Compound, Space group, Case, Method, Remark, Result, lab value
rhombohedral Cd3HgZn3Te7, "R3m, no. 160", "vanadium dopant on a zinc site (site 1 of 3), 1/9 substitution", DFT (LDA), "doubtful: the moment doesn't fit the electron count, so bands are partly filled on this k-mesh", calculated width of the largest electronic gap close to EF 0.246 eV; calculated gap between the highest occupied and lowest unoccupied levels 0.000 eV, -
Zn2SnSiN4, Pmn21, "Bi substituting for Si, 1 in 4", r2SCAN+rVV10, -, calculated width of the largest electronic gap close to EF 0.545 eV; calculated gap between the highest occupied and lowest unoccupied levels 0.000 eV, -
tetragonal BaLaNiRuO6, "I-4, no. 82", -, r2SCAN0, -, calculated width of the largest electronic gap close to EF 3.529 eV; calculated gap between the highest occupied and lowest unoccupied levels 3.529 eV; largest single-site spin moment (m_max) 1.913 Bohr magnetons, -
tetragonal ReGaSi, "P4/nmm, no. 129", "Al_Ga defect, 1/16 substitution", HSE12, -, calculated width of the largest electronic gap close to EF 0.926 eV; calculated gap between the highest occupied and lowest unoccupied levels 0.926 eV, -
MoW5S3Te9, P3, close pair, B3LYP, doubtful, calculated width of the largest electronic gap close to EF 0.956 eV; calculated gap between the highest occupied and lowest unoccupied levels 0.956 eV, -
beta-ZnP2, P21/c, -, hybrid DFT (HSE06), -, calculated width of the largest electronic gap close to EF 1.459 eV; calculated gap between the highest occupied and lowest unoccupied levels 1.459 eV, "band gap = 1.6 eV (black modification (type 2), single crystal, 2 K, from D exciton series, E perpendicular to c)"
orthorhombic ordered Ba0.25Sr0.75O, "Cmmm, no. 65", -, DD-r2SCANH, -, calculated width of the largest electronic gap close to EF 5.380 eV; calculated gap between the highest occupied and lowest unoccupied levels 5.380 eV, -
Mg7ZnO8, Cm, "neutral O vacancy (site 7 of 8), 32-atom cell", HISS, -, calculated width of the largest electronic gap close to EF 2.535 eV; calculated gap between the highest occupied and lowest unoccupied levels 2.535 eV, -
cubic SiC2N4, "Pn-3m, no. 224", "Ru_Si defect, 1/8 substitution", DFT-PBEsol, -, calculated width of the largest electronic gap close to EF 2.356 eV; calculated gap between the highest occupied and lowest unoccupied levels 0.885 eV, -
GaNbO4, P2/c, "V substituting for Nb, 1 in 8", DFT (r2SCAN), -, calculated width of the largest electronic gap close to EF 2.756 eV; calculated gap between the highest occupied and lowest unoccupied levels 2.756 eV, -
tetragonal ordered Cd0.5Zn0.5Si0.5Ge0.5As2, "I-4, no. 82", -, DFT (LDA), -, calculated width of the largest electronic gap close to EF 0.408 eV; calculated gap between the highest occupied and lowest unoccupied levels 0.408 eV, -
MgAl2O4, I41/amd, "Ge substituting for Mg, 1 in 4", hybrid DFT (HSE06), -, calculated width of the largest electronic gap close to EF 3.374 eV; calculated gap between the highest occupied and lowest unoccupied levels 3.374 eV, -
wolframite InTaO4, P2/c, "H substituting for O (next to 1 In and 2 Ta), 3.12% H", DFT (r2SCAN), -, calculated width of the largest electronic gap close to EF 3.552 eV; calculated gap between the highest occupied and lowest unoccupied levels 0.369 eV, -
monoclinic strontium orthogermanate (Sr2GeO4), "P2_1/c, no. 14", "B_Ge defect, 1/4 substitution", hybrid DFT (HSE06), -, calculated width of the largest electronic gap close to EF 2.639 eV; calculated gap between the highest occupied and lowest unoccupied levels 2.560 eV; total spin magnetic moment of the cell 1 Bohr magnetons; largest single-site spin moment (m_max) 0.539 Bohr magnetons, -
rhombohedral LaGaO3, R-3c, "Hg substituting for Ga, 1 in 6", DD-RSH-CAM, -, calculated width of the largest electronic gap close to EF 3.590 eV; calculated gap between the highest occupied and lowest unoccupied levels 0.000 eV; total spin magnetic moment of the cell 1 Bohr magnetons; largest single-site spin moment (m_max) 0.143 Bohr magnetons, undoped LaGaO3 (Pnma): band gap = 4.4 eV
hexagonal ordered MoS0.5Te1.5, "P-6m2, no. 187", "W_Mo defect (site 1 of 3), 1/12 substitution", B3LYP, -, calculated width of the largest electronic gap close to EF 0.439 eV; calculated gap between the highest occupied and lowest unoccupied levels 0.439 eV, -
monoclinic Cd2Zn5S7, "Cm, no. 8", "Sb_Cd defect (site 1 of 2), 1/4 substitution", r2SCAN50, doubtful, calculated width of the largest electronic gap close to EF 3.763 eV, -
inverse spinel LiAl5O8, -, -, hybrid DFT (HSE06), -, calculated width of the largest electronic gap close to EF 7.447 eV; calculated gap between the highest occupied and lowest unoccupied levels 7.447 eV, -
trigonal Zr3S2Se4, "P3m1, no. 156", -, HSE06+D3(BJ), -, calculated width of the largest electronic gap close to EF 0.815 eV; calculated gap between the highest occupied and lowest unoccupied levels 0.815 eV, -
SrAl4O7, C2/c, "Au substituting for Al (site 1 of 2), 1 in 8", M05-2X, -, calculated width of the largest electronic gap close to EF 6.168 eV; calculated gap between the highest occupied and lowest unoccupied levels 6.168 eV, "SrAl4O7 (C2/c): optical gap = 5.11 eV (powder, doped with 15% Dy3+, combustion synthesis, UV absorption)"
tetragonal cadmium diarsenide (CdAs2), "P4_12_12, no. 92", "H_i (q = 0) defect, 24-atom host supercell", r2SCAN+D3(BJ), -, calculated width of the largest electronic gap close to EF 0.941 eV; calculated gap between the highest occupied and lowest unoccupied levels 0.000 eV, "undoped CdAs2 (tetragonal, I4122): band gap = 1.0 eV"
trigonal ZrSn4S2Se8, "P3m1, no. 156", "v_Se (q = 0) defect (site 1 of 8), 45-atom host supercell", vdW-DF2, -, calculated width of the largest electronic gap close to EF 0.403 eV; calculated gap between the highest occupied and lowest unoccupied levels 0.403 eV, -
wurtzite-stannite copper zinc silicon sulfide, -, -, vdW-DF3-opt1, -, calculated width of the largest electronic gap close to EF 1.306 eV; calculated gap between the highest occupied and lowest unoccupied levels 1.306 eV, "band gap = 3.04 eV (orthorhombic, wurtzite-derived)"
orthorhombic ordered Sn0.25Si0.25Ge0.5, "Amm2, no. 38", "Sb_Si defect, 1/8 substitution", hybrid DFT (HSE06), -, calculated width of the largest electronic gap close to EF 0.366 eV; calculated gap between the highest occupied and lowest unoccupied levels 0.000 eV, -